Calculated properties

formula  space group  method  result  observed
BeLi₃AsS  P4/nmm  HSE06 hybrid DFT  theoretical lowest direct bandgap 1.95 eV  -
AcLi₂RbF₆  P4/mmm  HSE06 hybrid DFT  theoretical lowest direct bandgap 8.78 eV  -
Y₂CBr₂  R3̄m  HSE06+D3  theoretical lowest direct bandgap 1.63 eV; D_calc 5.12 g/cm^3  -
LiAt  Fm3̄m  HSE06 hybrid DFT  theoretical lowest direct bandgap 3.68 eV  -
Ca2Mg2GeSi  P4mm  HSE06 hybrid DFT  theoretical lowest direct bandgap 0.50 eV  -
AgOCN  P2₁/m  HSE06 hybrid DFT  theoretical lowest direct bandgap 4.60 eV  -
ZnP₂  I4₁22  HSE06 hybrid DFT  theoretical lowest direct bandgap 2.74 eV  ZnP2 (P43212): smallest direct gap = 2.46 eV (at an unstated temperature)
zircon-type HfSiO₄  -  HSE06 hybrid DFT  theoretical lowest direct bandgap 7.61 eV; bandgap calculated with spin–orbit coupling (SOC) 7.24 eV; D_calc 6.94 g/cm^3; energy above the convex hull of competing phases -22 meV per atom  density = 6.976 g/cm³ (hafnon, X-ray); HfSiO4 (amorphous): band gap = 6.0 eV
Ga₂ZnSiN₄  Pmn2₁  HSE06 hybrid DFT  theoretical lowest direct bandgap 4.19 eV  -
SnNaSbTe₃  P3m1  HSE06 hybrid DFT  theoretical lowest direct bandgap 0.75 eV  -
MgSb₂O₆  P3̄1m  r²SCAN+rVV10  theoretical lowest direct bandgap 3.22 eV  MgSb2O6 (P42/mnm): optical gap = 4.05 eV (the middle of three measurements from 3.86 to 4.3 eV, at an unstated temperature)
Sb₇As₅O₁₈  Pc  HSE06+D3  theoretical lowest direct bandgap 3.34 eV; D_calc 5.24 g/cm^3; energy above the convex hull of competing phases 31 meV per atom  -
chalcopyrite SnCdP₂  I4̄2d  HSE06 hybrid DFT  theoretical lowest direct bandgap 1.20 eV  band gap = 1.17 eV (chalcopyrite, direct, lowest interband transition A)
Cs5Hg6Sn5F29  P2/m  HSE06 hybrid DFT  theoretical lowest direct bandgap 3.58 eV  -
Rb₂Br₃ClF₂  P4/nmm  HSE06 hybrid DFT  theoretical lowest direct bandgap 3.36 eV  -
Al₃LuO₆  R3  HSE06 hybrid DFT  theoretical lowest direct bandgap 6.99 eV  -
ordered Ba₀.₅Sr₀.₅Be₂N₂  I422  HSE06 hybrid DFT  theoretical lowest direct bandgap 2.71 eV  -
Ag₂Se  Cmcm  HSE06 hybrid DFT  theoretical lowest direct bandgap 1.46 eV; D_calc 6.65 g/cm^3; energy above the convex hull of competing phases -50 meV per atom  Ag2Se (P212121): band gap = 0.08 eV (293 K), density = 8 g/cm³
TaKSiO₅  Cm  HSE06 hybrid DFT  theoretical lowest direct bandgap 4.61 eV; bandgap calculated with spin–orbit coupling (SOC) 4.50 eV  -
HfAs₂O₇  R3̄  HSE06 hybrid DFT  theoretical lowest direct bandgap 6.40 eV  -
I₂O₅  Pbcn  HSE06 hybrid DFT  theoretical lowest direct bandgap 3.89 eV; bandgap calculated with spin–orbit coupling (SOC) 3.73 eV  -
beta-ZrNI  -  HSE06 hybrid DFT  theoretical lowest direct bandgap 2.75 eV; bandgap calculated with spin–orbit coupling (SOC) 1.07 eV  -
CuAlBr4  P-42c  HSE06 hybrid DFT  theoretical lowest direct bandgap 4.12 eV  optical gap = 4.39 eV (powder, diffuse reflectance onset)
ordered Sn₀.₅Si₀.₅O₂  I4₁/amd  HSE06 hybrid DFT  theoretical lowest direct bandgap 4.25 eV  -